Ta3W3B2P4 (Amm2), spin-unpolarized by DFT (PBE) → density 12.47 g/cm3, cohesive energy per atom 6.94 eV atom⁻¹, total DOS at the Fermi energy 0.40 per eV per atom
palladium gold oxide PdAu2O4 (I4_1/a) by r2SCAN+rVV10 → density 8.68 g/cm3, E_compound − E_competing phases 142 meV/atom, cohesive energy per atom 3.54 eV atom⁻¹
RbBe2CN3 (Amm2) by HSE06 hybrid DFT → theoretical minimum vertical gap between the valence and conduction bands 2.74 eV
chlorotrifluorosilane (SiClF3) (R3m) by DD-r2SCANH → theoretical band gap 11.85 eV
TlSbSe2 (R3m) by r2SCAN meta-GGA → net spin moment 0.00 Bohr magnetons per atom
copper cadmium titanium oxide Cu3CdTi4O12 (Im-3) by r2SCAN meta-GGA → atomic volume 10.1 Å³/atom; vs experiment: volume = 10.09 Å³/atom (diffraction)
calcium imide (CaNH) (Pnma) by GW (G₀W₀@r2SCAN) → theoretical band gap 4.08 eV
NbGeSb (P4/nmm) by DFT (PBE) → net spin moment 0.00 Bohr magnetons per atom
LiBS3 (Aea2) by r2SCAN meta-GGA → net spin moment 0.00 Bohr magnetons per atom
1T-palladium ditelluride by r2SCAN+rVV10 → density 8.18 g/cm3, E_compound − E_competing phases -52 meV/atom, cohesive energy per atom 3.50 eV atom⁻¹, total DOS at the Fermi energy 0.47 per eV per atom; vs experiment: density = 8.33 g/cm³ (Cd(OH)2 (C6) type, single crystal, pycnometry)
V2O5 (F-43m) by r2SCAN+U → E_form -2.02 eV atom⁻¹; vs experiment: V2O5 (Pmmn): formation enthalpy = -373 kcal/mol, or -2.31 eV/atom (298 K)
NaCrPO4 (P2_1/m) by r2SCAN+U+rVV10 → E_form -2.36 eV atom⁻¹